Calculated properties

[r2SCAN meta-GGA] rhombohedral calcium iridium oxide (Ca4IrO6) [R-3c, rhombohedral], silver incorporated on the iridium sublattice, 1 of 4 replaced: highest spin magnetic moment among all atomic sites = 0.712 Bohr magnetons
[r2SCAN+SOC] Ti4NbGa3 [I4/mmm], (100) surface, 10.9 Å film: near-Fermi-level density of states (DOS, window half-width ≈ 0.2 eV) = 0.779 states/eV per atom
[DFT (PBEsol)] FeSi-type PdAl, hafnium incorporated on the palladium sublattice, 1 of 16 replaced (remark: doubtful): ΔE_sub = 2.41 eV
[HSE06 hybrid DFT] trigonal zirconium titanium niobium nitride (ZrTi4NbN6) [P3m1, trigonal], neutral niobium vacancy, 48-site supercell: near-Fermi-level density of states (DOS, window half-width ≈ 0.4 eV) = 0.307 states/eV per atom
[r2SCAN meta-GGA] rhombohedral sodium manganese chloride (NaMnCl3) [R-3, rhombohedral], (10-11) facet, 10.8 Å thick: EA = 2.68 eV
[MACE-MPA-0 (machine-learned potential)] trigonal Hf2VCN2 [P3m1, trigonal]: C44 = 140.2 GPa, νH = 0.272, polycrystalline longitudinal elastic wave velocity vl = 6.281 km s⁻¹, transverse acoustic velocity vT in polycrystalline form = 3.513 km s⁻¹, θD from the mean sound velocity = 524.3 K
[r2SCAN meta-GGA] tetragonal manganese germanide (MnGe2) [I4/mcm, tetragonal]: V/N = 15.0 Å^3/atom
[PBE0-1/3] lanarkite-type Pb2MoO5, fluorine incorporated on the oxygen sublattice (site 3 of 4), 1 of 20 replaced: computed largest Eg near the Fermi energy = 3.724 eV, computed HOMO-LUMO energy gap ΔEHL = 3.724 eV, M_tot per cell = 1 Bohr magnetons; vs experiment: undoped Pb2MoO5 (C2/m): band gap = 4.25 eV (single crystal, optical absorption edge)
[HSE06 hybrid DFT] tetragonal Sc2Pd2Pb intermetallic [P4/mbm, tetragonal]: near-Fermi-level density of states (DOS, window half-width ≈ 0.4 eV) = 0.429 states/eV per atom
[r2SCAN meta-GGA] monoclinic Ru3Pt2Ag intermetallic [Cm, monoclinic]: smallest interatomic separation = 2.574 Å
[r2SCAN meta-GGA] tetragonal W2Ir3Zn intermetallic [P4/mmm, tetragonal], cadmium incorporated on the zinc sublattice, 1 of 4 replaced: near-Fermi-level density of states (DOS, window half-width ≈ 0.4 eV) = 0.457 states/eV per atom
[SevenNet-l3i5 (machine-learned potential)] triclinic Pt5Se8Te2 [P-1, triclinic], sulfur incorporated on the selenium sublattice (site 1 of 4), 1 of 16 replaced (remark: doubtful: it includes the strain energy of another functional's geometry): ΔE_sub = 0.08 eV